1. Mg2Cu3S4Te in R3m, +3% uniaxial strain along [0001], other dimensions held: r²SCAN-L DOS near EF (about ±0.2 eV) 0.683 states/eV per atom
2. hexagonal In2Ba in No. 191: HSE06 DOS near EF (about ±0.2 eV) 0.483 states/eV per atom, ⟨vF⟩ 5.027 10⁵ m/s, VRH shear modulus G 21.31 GPa, aggregate Young's modulus Y (VRH) 52.08 GPa, C11 76.59 GPa, C12 23.37 GPa
3. tetragonal AgHf2 in No. 139: BEEF-vdW DOS near EF (about ±0.2 eV) 0.432 states/eV per atom, ⟨vF⟩ 4.579 10⁵ m/s
4. hexagonal Cu5Ag in No. 189, lattice fixed to that of AgZn5: r²SCAN DOS near EF (about ±0.2 eV) 0.313 states/eV per atom
5. Sn2PtS3Te3 in P3m1: optB86b-vdW DOS near EF (about ±0.2 eV) 0.395 states/eV per atom
6. rhombohedral Bi4Ga4HgTe in No. 160, lattice fixed to that of HgGa4Sb4Te: HISS DOS near EF (about ±0.2 eV) 0.015 states/eV per atom
7. monoclinic SnHgAu2TeSe3 in No. 8: PBEsol DOS near EF (about ±0.2 eV) 0.119 states/eV per atom
8. tetragonal Pd3W in No. 139, -1% strain applied along the [110] axis: TM DOS near EF (about ±0.2 eV) 0.640 states/eV per atom, ⟨vF⟩ 3.944 10⁵ m/s, strain-induced change in total energy 1.543 meV/atom, uniaxial normal stress (compression negative) -3.362 GPa
9. tetragonal ZnAgCdPt in No. 99: r²SCAN DOS near EF (about ±0.2 eV) 0.296 states/eV per atom, unscreened plasma energy averaged over polarisation directions 7.038 eV, Drude plasma frequency for light polarized in the basal plane 6.861 eV, intraband plasma energy for polarisation parallel to the c axis 7.380 eV, ⟨ρλ⟩ (orientational average) 10.93 10⁻¹⁶ Ω m², basal-plane ρλ 11.05 10⁻¹⁶ Ω m²
10. cubic SnHf3H in No. 221: LDA DOS near EF (about ±0.2 eV) 0.938 states/eV per atom
11. hexagonal Ir3LuB2 in No. 191: HSE06 DOS near EF (about ±0.2 eV) 0.194 states/eV per atom
12. cubic AlZnRh2 in No. 225, +1% strain applied along the [001] axis: r²SCAN DOS near EF (about ±0.2 eV) 0.266 states/eV per atom, ⟨vF⟩ 8.136 10⁵ m/s, strain-induced change in total energy 0.936 meV/atom, uniaxial normal stress (compression negative) 2.258 GPa
13. diyttrium carbide electride: LDA DOS near EF (about ±0.2 eV) 0.927 states/eV per atom, ⟨vF⟩ 2.375 10⁵ m/s
14. VWCN in Amm2: PBEsol DOS near EF (about ±0.2 eV) 0.147 states/eV per atom, VRH shear modulus G 273.4 GPa, aggregate Young's modulus Y (VRH) 659.2 GPa, isotropic Poisson ratio (VRH) 0.205, polycrystalline longitudinal sound velocity 8.009 km/s, transverse sound velocity vt of the polycrystalline aggregate 4.876 km/s
15. trigonal Sn2Ir2Ag in No. 164: r²SCAN DOS near EF (about ±0.2 eV) 0.466 states/eV per atom, unscreened plasma energy averaged over polarisation directions 5.872 eV, Drude plasma frequency for light polarized in the basal plane 6.515 eV, intraband plasma energy for polarisation parallel to the c axis 4.309 eV, ⟨ρλ⟩ (orientational average) 11.01 10⁻¹⁶ Ω m², basal-plane ρλ 8.884 10⁻¹⁶ Ω m²
16. monoclinic LuY3B4 in No. 8: PBEsol DOS near EF (about ±0.2 eV) 0.640 states/eV per atom
17. La2ZnGa in Pmm2: PBEsol DOS near EF (about ±0.2 eV) 0.814 states/eV per atom, ⟨vF⟩ 2.777 10⁵ m/s, VRH shear modulus G 19.02 GPa, aggregate Young's modulus Y (VRH) 49.85 GPa, unscreened plasma energy averaged over polarisation directions 3.128 eV, ⟨ρλ⟩ (orientational average) 16.67 10⁻¹⁶ Ω m²
18. rhombohedral MoNbCN in No. 160, pressure: 5 GPa: LDA DOS near EF (about ±0.2 eV) 0.421 states/eV per atom, ⟨vF⟩ 5.099 10⁵ m/s
19. tetragonal VGeAs in No. 107, lattice fixed to that of NbGeAs: HSE06 (remark: doubtful: the run may have ended in a false, metastable or unconverged electronic or spin state) DOS near EF (about ±0.2 eV) 0.260 states/eV per atom, ⟨vF⟩ 3.011 10⁵ m/s
20. hexagonal iron diboride (FeB2) in No. 191: OFR2 DOS near EF (about ±0.2 eV) 0.767 states/eV per atom, ⟨vF⟩ 2.822 10⁵ m/s, spin polarisation near the Fermi level -58.89 %, maximum local spin moment 0.656 μ_B
21. cubic GaCo4Y in No. 216, uniaxially strained by -3% along [001], zero transverse strain: r²SCAN DOS near EF (about ±0.2 eV) 0.951 states/eV per atom, spin polarisation near the Fermi level -50.13 %, maximum local spin moment 1.753 μ_B, strain-induced change in total energy 2.883 meV/atom, uniaxial normal stress (compression negative) -3.268 GPa [observed: unstrained GaCo4Y (alloy, P6/mmm): ordered moment = 1 μB (for Co, 293 K, neutron powder diffraction)]
22. tetragonal Ag2CaGe2 in No. 139: PBEsol DOS near EF (about ±0.2 eV) 0.291 states/eV per atom, unscreened plasma energy averaged over polarisation directions 5.487 eV, Drude plasma frequency for light polarized in the basal plane 4.998 eV, intraband plasma energy for polarisation parallel to the c axis 6.353 eV, ⟨ρλ⟩ (orientational average) 15.02 10⁻¹⁶ Ω m², basal-plane ρλ 17.82 10⁻¹⁶ Ω m²
23. cubic Ir4YSr in No. 216, lattice fixed to that of CaYIr4: rVV10 DOS near EF (about ±0.2 eV) 0.942 states/eV per atom
24. Ti2Ga in Immm: PBEsol+SOC DOS near EF (about ±0.2 eV) 0.755 states/eV per atom, ⟨vF⟩ 2.614 10⁵ m/s